Ba(O₂)₂ (P2₁/c, monoclinic)
functional: DFT-r2SCAN
net moment: 0.4 μB/atom

RbGd₂CuS₄ (Cmcm, orthorhombic)
functional: DFT-r2SCAN
net moment: 0.0 μB/atom

Sr2GdMoO6 (P21/c)
functional: r²SCAN+U
net moment: 0.0 μB/atom

FeSb2O6 (P42/mnm)
functional: DFT-r2SCAN
net moment: 0.5 μB/atom

Sr₃NiPtO₆ (R3̄c, rhombohedral)
functional: r²SCAN+U
net moment: 0.2 μB/atom

Ca₅V₃O₁₃ (P6₃/m, hexagonal)
functional: DFT-r2SCAN
net moment: 0.0 μB/atom

6R-TaS₂
functional: r²SCAN+rVV10
net moment: 0.1 μB/atom

BaIr2O6 (P-31m)
functional: DFT-r2SCAN
net moment: 0.0 μB/atom

Sr2CuO2I2 (I4/mmm)
functional: r²SCAN+rVV10
net moment: 0.0 μB/atom

BaGdCl₅ (C2/c, monoclinic)
functional: r²SCAN+rVV10
net moment: 1.0 μB/atom

MnSeO₄ (Pnma, orthorhombic)
functional: r²SCAN+U
net moment: 0.0 μB/atom

EuFe₂As₂ (I4/mmm, tetragonal)
functional: DFT-r2SCAN
net moment: 0.0 μB/atom
experimental value: EuFe2As2 (Fmmm): saturation moment per atom 1.4 μB (in a saturating field, along c, 2 K, SQUID magnetometry)

SrRuO₃ (P2₁/m, monoclinic)
functional: DFT-r2SCAN
net moment: 0.0 μB/atom
experimental value: SrRuO3 (perovskite): saturation moment per atom 0.32 μB (approximate, ground state)

KCuNpS₃ (Cmcm, orthorhombic)
functional: DFT-r2SCAN
net moment: 0.5 μB/atom

CuFe2InSe4 (I-42m)
functional: DFT-r2SCAN
net moment: 0.0 μB/atom

TiMoTe₃F (P3m1, trigonal)
functional: r²SCAN+rVV10
net moment: 0.2 μB/atom

BiVSbO₆ (C2/c, monoclinic)
functional: r²SCAN+U
net moment: 0.1 μB/atom

BaCoN₃ (C2/m, monoclinic)
functional: DFT-r2SCAN
net moment: 0.0 μB/atom

Bi₃Mn₄O₁₂(NO₃) (P312, trigonal)
functional: r²SCAN+U+rVV10
net moment: 0.0 μB/atom

Mg₂MnTeO₆ (R3, rhombohedral)
functional: r²SCAN+U
net moment: 0.0 μB/atom

Fe₅Si₃ (P6₃/mcm, hexagonal)
functional: DFT-r2SCAN
net moment: 0.0 μB/atom
experimental value: saturation moment per atom 0.606 μB (D8_8 (Mn5Si3 type), 0 K)

Ba₂Cu₂GaF₁₂ (P1̄, triclinic)
functional: DFT-r2SCAN
net moment: 0.0 μB/atom

BaGdCuTe₃ (Cmcm, orthorhombic)
functional: r²SCAN+rVV10
net moment: 0.0 μB/atom

NaGdMgWO₆ (P2₁, monoclinic)
functional: DFT-r2SCAN
net moment: 0.0 μB/atom